First-principles data

DFT-r2SCAN predicts that Cu2SiTe2Se (Cmc21) has a lattice thermal conductivity κ_a at 300 K from r2SCAN BTE calculations of 4.92 W/m·K, a r2SCAN lattice thermal conductivity κ_L in the b direction at 300 K from the phonon Boltzmann equation of 4.84 W/m·K, a phonon thermal conductivity along the c axis at 300 K from r2SCAN Boltzmann transport calculations of 5.14 W/m·K, a phonon mean free path at which the normalized cumulative κ_L reaches 0.5 (BTE with r2SCAN, T = 300 K) of 120.2 nm, an average LTC at 300 K excluding isotope scattering, from r2SCAN Boltzmann transport calculations of 5.05 W/m·K and a Γ_4ph/Γ_total of heat-carrying phonons at 300 K (r2SCAN, BTE) of 13.1 %.

r2SCAN+rVV10, from the optical spectrum gives Sb (Im-3m) a Drude plasma frequency of 11.67 eV.

DFT-r2SCAN gives Heusler Co2NbAl (Fm-3m) a modulus of rigidity of 111 GPa and an E of 281 GPa.

DFT-r2SCAN gives the (110) surface of AgHgAsO4 (Cmcm) (remark: perhaps lowered by a distortion) an E_surf of 0.38 J m⁻².

DFT-r2SCAN predicts that ZrNb3C4 (R-3m) has an electrical resistivity at 300 K of 35.0 μΩ-cm.

G0W0 from r2SCAN gives MgAuSb (F-43m) an excited-electron lifetime at 2 eV from one-shot GW of 12.9 fs, a single-shot GW inelastic MFP of excited electrons at 2 eV of 10.8 nm, a single-shot GW inelastic MFP of excited electrons at 5 eV of 3.0 nm, a G0W0 hole lifetime at 2 eV of 14.9 fs and a hole IMFP at 2 eV (G0W0) of 13.5 nm.

r2SCAN+rVV10 gives Rb2CuBr5 (P4/mmm) a modulus of rigidity of 7 GPa and an E of 19 GPa.

DFT-HSE06 gives TiMoN2 (P-6m2) (remark: the magnetic order is undecided) a magnetic moment per atom of 0.08 μ_B/atom.

DFT-r2SCAN gives ZrNi4P2 (P42/mnm) a 300 K resistivity of 8-nm-wide square nanowires from r2SCAN, corrected for spin-orbit interaction where applicable of 48.8 μΩ-cm, a Drude relaxation time at 300 K (r2SCAN, with any spin-orbit correction) of 10.1 fs, an electrical resistivity due to phonon scattering at 77 K in the Ziman approximation, using r2SCAN with any correction for spin-orbit interaction of 5.14 μΩ-cm, an ω_p (r2SCAN + SOC correction, if any) of 3.35 eV, a phonon-limited TCR at 300 K (r2SCAN, including any SOC correction) of 0.384 % per K and a resistivity anisotropy ρ_max/ρ_min (r2SCAN, with any spin-orbit correction) of 1.27.

DFT-r2SCAN gives Ti5Mn7 (P-3m1) (spin-paired calculation) a modulus of rigidity of 44.7 GPa and an E of 125 GPa.

DFT-r2SCAN predicts that Ti3Mo2Si3 (Amm2) has a calculated density of 5.91 g/cm3, an E_hull (compound itself excluded from the hull) of 93 meV per atom, an atomisation energy per atom of 5.54 eV/atom and a total density of states (TDOS) at E_F of 0.59 per eV per atom.

DFT-r2SCAN gives NbIrGe(210) surface (Pnma) a work function Φ of 4.64 eV.

r2SCAN+U gives Cu3(PO4)2 (copper phosphate) (P-1) (remark: without scattering by spins) an a-axis lattice thermal conductivity κ_lat at 300 K (r2SCAN+U, phonon BTE) of 6.18 W/m·K, a κ_lat,b (300 K, BTE, r²SCAN+U) of 3.78 W/m·K, a κ_ph ∥ c (300 K, BTE, r2SCAN with Hubbard U) of 5.73 W/m·K, a largest eigenvalue of κ_lat (r2SCAN+U, phonon BTE, T = 300 K) of 6.97 W/m·K and a directionally averaged isotopically pure lattice thermal conductivity κ_lat at 300 K from the Boltzmann transport equation with r²SCAN+U of 5.19 W/m·K.

DFT-HSE06 gives Mg2MnF6 (P-31m) a calculated VBM–CBM gap of 6.15 eV.

DFT-r2SCAN gives RbMg(CO3)F (P-62m) an E_f of -2.45 eV/atom.

DFT-r2SCAN predicts that Ti3O5 (trititanium pentoxide) (C2/m) has a mean atomic volume of 11.5 Å³ per atom. In the lab, it shows a volume of 10.93 Å³/atom (diffraction).

G0W0 from r2SCAN (with r2SCAN's spin-orbit coupling added) gives CdSbAs (C2) a calculated direct QP gap (G₀W₀+SOC) of 0.88 eV and a calculated ΔE_g (direct minus fundamental, SOC-corrected G0W0) of 0.32 eV.

DFT-r2SCAN predicts that Sr3GeO5 (I4cm) has a magnetic moment per atom of 0.00 μ_B/atom.

the Boltzmann equation for a metal (on r2SCAN's electron-phonon coupling, with PBEsol's spin-orbit correction) predicts that Zr4Os (I4/m) has an electron λ_mfp (300 K, r2SCAN, any SOC correction applied) of 2.2 nm, an intrinsic (phonon-limited) resistivity ρ_e-ph at T = 300 K (r²SCAN plus SOC correction, if any) of 57.68 μΩ-cm, a 300 K resistivity of 8-nm-wide square nanowires from r2SCAN, corrected for spin-orbit interaction where applicable of 48.2 μΩ-cm, a Drude relaxation time at 300 K (r2SCAN, with any spin-orbit correction) of 5.2 fs, a resistivity anisotropy ρ_max/ρ_min of 1.81 and a ρ_el-ph (T = 300 K, lowest-resistivity direction) of 40.53 μΩ-cm.

Boltzmann equation in r2SCAN+U predicts that Pr2NiTiO6 (P21/c) (remark: without scattering by spins) has a κ_L,max/κ_L,min (r2SCAN+U, 300 K) of 1.41, a smallest eigenvalue of the κ_lat tensor (r2SCAN+U, T = 300 K) of 4.04 W/m·K and a directionally averaged κ_L at 300 K (BTE, r2SCAN+U) of 5.06 W/m·K.

r2SCAN+rVV10 gives ZrTa2N (P4/nmm) a magnetic moment per atom of 0.00 μ_B/atom.

DFT-r2SCAN predicts that the (120) surface of GaAl4Sb5 (I-4) has an E_surf of 0.64 J m⁻².

DFT-r2SCAN predicts that Cu2InS3 (Fdd2) has a calculated VBM–CBM gap of 0.00 eV.

DFT-PBEsol predicts that Y2MgAg3 (P-3m1) has a line resistivity at 8 nm linewidth and 300 K (square cross-section) of 78.4 μΩ-cm.